{"compound": "Ce2CN2O2", "space_group": "P-3m1", "method": "HSE06 hybrid DFT", "cell volume per atom [Å3/atom]": 16.0}
{"compound": "HgGeZn2Te4", "space_group": "C2/m", "method": "r2SCAN meta-GGA", "cell volume per atom [Å3/atom]": 25.4}
{"compound": "K2BaMnV2O8", "space_group": "No. 164", "method": "DFT (PBEsol)", "cell volume per atom [Å3/atom]": 14.4, "observed": "volume 15.02 Å³/atom (293 K, diffraction)"}
{"compound": "Ti3Fe4Ga", "space_group": "No. 123", "system": "(001) biaxial strain, ε = +4.5%", "method": "r2SCAN meta-GGA", "cell volume per atom [Å3/atom]": 13.2}